Computed values

Within CHGNet 0.3.0 (machine-learned potential), AlGaPAs in Pmc2_1 (under 0.5 GPa) is found to have a V/N of 21.9 Å^3/atom.

Sn4S2SeTe in Pm was studied in rev-vdW-DF2, where its V/N equals 27.6 Å^3/atom.

AlP (aluminum monophosphide) in R-3m was studied in PBE, where its V/N equals 15.3 Å^3/atom.

Within PET-OMat-S (machine-learned potential), Mo2CuAl in P4/mmm is found to have a V/N of 14.6 Å^3/atom.

Within MACE-MPA-0 (machine-learned potential), Ag3NbO4 in C2/c is found to have a V/N of 16.7 Å^3/atom.

ordered Hf0.5Ti0.5O2 in P4/nbm (relaxed from P4/nbm) was studied in MACE-MPA-0+D3(BJ) (machine-learned potential), where its V/N equals 10.4 Å^3/atom.

CrHfCN in P4/mmm was studied in PBE, where its V/N equals 10.7 Å^3/atom.

Within PBEsol, wurtzite ZnS in P63mc is found to have a V/N of 19.2 Å^3/atom. Experiment gives ZnS (P63mc) a volume of 19.81 Å³/atom (diffraction).

Within PBEsol, YSc2InN4 in P4mm (-2.25% biaxial strain in the (001) plane) is found to have a V/N of 12.1 Å^3/atom.

Within PET-OMat-S (machine-learned potential), InGaAsSb in Pmm2 is found to have a V/N of 29.9 Å^3/atom.

Within GFN1-xTB (tight binding), In5GaN6 in Pmm2 is found to have a V/N of 16.5 Å^3/atom.

Within PBE, Ba2Bi in I4/mmm is found to have a V/N of 46.5 Å^3/atom.

ordered Ti0.5Zr0.5O2 in R-3m was studied in PBEsol, where its V/N equals 10.0 Å^3/atom.

Within PBEsol, ZrNbRu2Si2 in Pm (under 4 GPa) is found to have a V/N of 14.8 Å^3/atom.

Within GFN1-xTB (tight binding), SnSi3 in P3m1 is found to have a V/N of 24.1 Å^3/atom.

CaCdAsCl in P-6m2 was studied in PET-OMAD-S (machine-learned potential), where its V/N equals 27.8 Å^3/atom.